DFT (r2SCAN) run on stannite Cu2CdGeSe4, -1.5% (110) biaxial strain finished: strain-induced change in total energy = 3.863 meV per atom, average of the two in-plane principal stresses (tension taken as positive) = -1.697 GPa
DFT (r2SCAN) run on CaAgCoAs2 [I-4m2], -1% (001) biaxial strain finished: total magnetic moment per atom = 0.0 μB per atom
DFT-PBEsol run on double perovskite Rb2AgSbCl6 finished: calculated lowest direct bandgap = 2.263 eV
DFT-PBEsol run on Fe2PtNi [Pmmm] finished: length of lattice vector a = 2.618 Å, b lattice parameter = 3.626 Å, c-axis length = 5.163 Å, crystallographic density Dx = 12.38 g/cm³, average nearest-neighbor distance ⟨dNN⟩ = 2.490 Å
HSE06@PBE run on CdCl2 [R-3m], uniaxial strain ∥ [11-20]: -2% finished: calculated lowest direct bandgap = 4.906 eV [experiment: unstrained CdCl2 (R-3m): band gap 6.4 eV (single crystal, near-normal-incidence reflectance)]
PET-MAD-S 1.6 (machine-learned potential) run on calcite-type MgCO3, +3% (0001) biaxial strain finished: lowest optical-branch frequency at the BZ center (negative for an imaginary mode) = 201.8 cm-1
DFT-PBE run on RuO2 [P42/mnm], +1.2% biaxial strain in the (001) plane finished: electronic DOS in a window of about ±0.2 eV centered on the Fermi energy = 0.617 states/eV per atom
MS2 run on RuIr2 [Amm2] finished: mean atomic volume = 14 A^3/atom
MEAM (force field) run on TiV2 [Fd-3m], uniaxial strain ∥ [111]: -1.5% finished: strain-induced change in total energy = 1.866 meV per atom, σ (uniaxial, tension positive) = -2.665 GPa
DFT-PBEsol run on Mo3Cr3Ge2 [R32] finished: enthalpy of formation = -0.1 eV/atom
DFT-PBE run on LiCaInF6 [P-31c] (remark: without LO-TO splitting) finished: top zone-centre optical mode = 499 cm-1
DFT (LDA) run on CaSe [Fm-3m], lattice parameters set to PbSe values finished: electron effective mass m* = 0.41 m_e
PBE+D3(BJ) run on Mo2Sn2S7Se [P3m1] (remark: doubtful) finished: c-axis length = 24.07 Å
DFT-PBE run on PbHfO2 [R3m] (remark: doubtful: it includes the strain energy of another functional's geometry) finished: enthalpy of formation = -2.0 eV/atom
SevenNet-l3i5 (machine-learned potential) run on FeMn3Si4 [R3] finished: enthalpy of formation = -0.5 eV/atom
PET-OMat-S (machine-learned potential) run on Mn6NiAlC2 [P4/mmm] (remark: without LO-TO splitting) finished: top zone-centre optical mode = 732 cm-1
GW (G0W0@PBE) run on α-NaS finished: calculated bandgap energy = 3.0 eV
DFT-PBEsol run on Mg2Zn2SSe3 [P3m1] finished: static relative permittivity = 9
DFT (LDA) run on TiPt2PdSi4 [Pm], -1.5% (001) biaxial strain finished: mean atomic volume = 15 A^3/atom
revPBE run on GaAlN2 [P3m1] finished: mean atomic volume = 12 A^3/atom
DFT-PBEsol run on Ca2MnVO6 [P4/mmm] finished: total magnetic moment per atom = 0.3 μB per atom
LDA (VWN) run on FeCoNi2 [R-3m], -1.5% (0001) biaxial strain finished: total magnetic moment per atom = 1.3 μB per atom
MACE-MPA-0 (machine-learned potential) run on Ga2AlSb3 [Imm2], uniaxially strained by +3% along [100], zero transverse strain (remark: without LO-TO splitting) finished: top zone-centre optical mode = 271 cm-1
rev-vdW-DF2 run on Cr2PBr2I [Pmm2], opposite spins on successive (110) layers finished: electronic DOS in a window of about ±0.4 eV centered on the Fermi energy = 0.536 states/eV per atom, highest spin moment of any atom = 2.954 μ_B, energy difference ΔE relative to the ferromagnetically initialised solution = 166.1 meV per Cr atom